Computed values

r²SCAN predicts that monoclinic Eu<sub>3</sub>(OH)F<sub>5</sub> (Cm) has a volumetric mass density of 6.28 g/cc, an energy relative to competing phases of 86 meV/atom, a cohesive energy of 5.12 eV/atom and an electronic density of states at the Fermi level N(E<sub>F</sub>) of 0.08 per eV per atom.
r²SCAN predicts that tetragonal Ni<sub>2</sub>PtAl<sub>3</sub> (P4/mmm) has a formation enthalpy of -0.77 eV/atom.
GGA-PBE gives Sc3Ti2VSi3 (Pmmn) a volume of 17.7 Å^3/atom.
r²SCAN gives trigonal Au<sub>4</sub>In<sub>2</sub>AlSn<sub>3</sub> (P3m1) a volumetric mass density of 10.19 g/cc, an energy relative to competing phases of 34 meV/atom, a cohesive energy of 3.38 eV/atom and an electronic density of states at the Fermi level N(E<sub>F</sub>) of 0.32 per eV per atom.
HSE gives rhombohedral Cu<sub>2</sub>Mg<sub>2</sub>S<sub>3</sub> (R-3m) a calculated direct band gap of 2.72 eV.
Experiment gives Y2MgS4 (α, Yb3S4 type, Pnma) a density of 3.64 g/cm³ (low-temperature modification, X-ray). r²SCAN predicts that spinel Y<sub>2</sub>MgS<sub>4</sub> has a volumetric mass density of 3.17 g/cc, an energy relative to competing phases of 11 meV/atom and a cohesive energy of 5.30 eV/atom.
r²SCAN predicts that rhombohedral CuFe<sub>3</sub>O<sub>6</sub> (R32) has a volumetric mass density of 5.50 g/cc, an energy relative to competing phases of 55 meV/atom and a cohesive energy of 4.86 eV/atom.
HSE predicts that 2H-Ge<sub>0.5</sub>Si<sub>0.5</sub> has a calculated direct band gap of 1.10 eV.
r2SCAN+rVV10 predicts that tetragonal Y<sub>3</sub>Bi<sub>4</sub>O<sub>8</sub>Cl<sub>5</sub> (P4mm) has a calculated direct band gap of 1.76 eV.
r²SCAN gives tetragonal SrCaBi (I4/mmm) a compression modulus of 32 GPa.
r2SCAN+rVV10 gives EuCO3 (P21/m) a formation enthalpy of -2.42 eV/atom.
HSE predicts that orthorhombic BaCaCdP<sub>2</sub> (Cmc2<sub>1</sub>) has a volume of 26.6 Å^3/atom.
Experiment gives YSi2 (P6/mmm) a volume of 17.71 Å³/atom (diffraction). r²SCAN predicts that hexagonal YSi<sub>2</sub> has a volume of 19.1 Å^3/atom.
an optimally tuned hybrid (PBE-based, with a spin-orbit correction) predicts that hexagonal LiBeSb (P6<sub>3</sub>mc) has a min. direct gap minus E<sub>g</sub> (optimally tuned hybrid DFT) of 0.42 eV.
r²SCAN gives tetragonal Eu<sub>3</sub>BN<sub>3</sub> (P4/mmm) a formation enthalpy of -1.25 eV/atom.
r2SCAN+U gives orthorhombic RbNiFeF<sub>6</sub> (Pmmm) a volumetric mass density of 4.12 g/cc and an energy relative to competing phases of 52 meV/atom.